RuIr (space group Pm3̄m), cell parameters taken from RuTa by PBE => electron spin polarization in an energy window around E_F -21.07 %, largest local spin magnetic moment μ_spin 1.054 μB
zinc blende ZnSe by WC => V/N 22.9 Å^3/atom; vs measured: volume 22.76 Å³/atom (diffraction)
ordered Ga₀.₆₂₅In₀.₃₇₅N (space group P3m1) by PBE (remark: without LO-TO splitting) => maximum zone-center phonon frequency (no LO-TO splitting) 681 cm-1
Mo4AlCP2 (space group P-3m1) by PBEsol (remark: doubtful: it includes the strain energy of another functional's geometry) => formation energy per atom -0.30 eV per atom
Pd2TeSeS2, sheet by r2SCAN (remark: doubtful) => electron affinity 4.09 eV
Co3Te4 (space group Fd-3m), +1% biaxial strain in the (001) plane by SevenNet-l3i5 (machine-learned potential) => V/N 21.4 Å^3/atom
ordered MoS₀.₅Se₁.₅, sheet, uniaxial strain of +0.8% parallel to the shortest primitive vector by PET-OMat-S (machine-learned potential) => energy relative to the unstrained structure 0.592 meV/atom, uniaxial stress (tension positive) 0.758 N/m
LaNi₂GaSi (space group I4mm) by r2SCAN => density of states within about 0.2 eV of the Fermi energy 0.864 states/eV per atom
ordered AlAs₀.₅Sb₀.₅ (space group P3m1) by SCAN => directional harmonic mean hole mass ⟨1/m_h*⟩⁻¹ 0.248 m_e
AlB2-type HfB2 (space group P6/mmm), -3% uniaxial strain along [0001] by PET-OMat-S (machine-learned potential) => V/N 9.8 Å^3/atom; vs measured: unstrained HfB2 (P6/mmm): volume 9.90 Å³/atom (diffraction)
YSc₄N₅ (space group R3̄m), [0001] axis strained uniaxially by -0.5% by PBEsol => a-axis lattice constant 3.222 Å, c-axis lattice parameter 39.22 Å, crystal density 4.786 g/cm3, average distance from each atom to its closest neighbor 2.264 Å, distance from yttrium to the closest atom in its first coordination shell 2.352 Å, longest Y bond length in the first coordination shell 2.352 Å
ordered HgSe₀.₂₅Te₀.₇₅ (space group R3m), -3% biaxial strain parallel to (0001) by MACE-MPA-0 (machine-learned potential) => energy relative to the unstrained structure 14.92 meV/atom, half-trace of the in-plane stress tensor (compression negative) -2.293 GPa
hexagonal trisodium antimonide by revPBE (remark: without LO-TO splitting) => maximum zone-center phonon frequency (no LO-TO splitting) 198 cm-1
ordered W₀.₅Mo₀.₅Se₂, sheet, in-plane strain: -1%, biaxial by PW91 => electron affinity 3.72 eV
AlB₅P₆ (space group Amm2), P = 1 GPa by GFN1-xTB (tight binding) => V/N 16.7 Å^3/atom
ordered In₀.₅Ga₀.₅S, sheet by HSE03 => computed smallest direct gap 2.978 eV
Al3Au (space group Pm-3m) by PBEsol => crystal density 7.139 g/cm3, average distance from each atom to its closest neighbor 2.838 Å, a-axis lattice constant 4.013 Å, average Al-site bond length (12 nearest neighbors) 2.838 Å
Ga₃B₃N₄As₂ (space group P6̄m2) by rev-vdW-DF2 => formation energy per atom 1.02 eV per atom
ScYO3 (space group P63/mmc) by LAK => computed VBM–CBM gap 3.84 eV; vs measured: ScYO3 (amorphous): band gap 6.0 eV (film)
LiNbO3 (space group C2/m) by PBEsol => computed VBM–CBM gap 3.54 eV; vs measured: LiNbO3 (phase not stated): band gap 4.19 eV (6 K, indirect, optical absorption)
WAl₃N₄ (space group P6̄m2) by MACE-MPA-0 (machine-learned potential) => V/N 9.1 Å^3/atom
dipalladium silicide (space group I4/mmm) by PBE => formation energy per atom -0.60 eV per atom; vs measured: Pd2Si (P-62m): formation enthalpy -0.8297 eV/atom
alpha-quartz GeO2 (space group P3221) by PBEsol => min. optical phonon freq. at Γ (imag. as negative) 118.3 cm-1, average electronic part of the relative permittivity 3.176, orientationally averaged refractive index in the long-wavelength limit 1.782, n_e − n_o 0.033; vs measured: refractive index 1.735 (quartz), size of the birefringence 0.04 (hexagonal); GeO2 (P42/mnm): electronic permittivity 4.1 (in the basal plane)
SnSi₅ (space group P3m1), +1% equibiaxial strain in (0001), other strain components zero by PBE => energy relative to the unstrained structure 2.604 meV/atom, half-trace of the in-plane stress tensor (compression negative) 1.788 GPa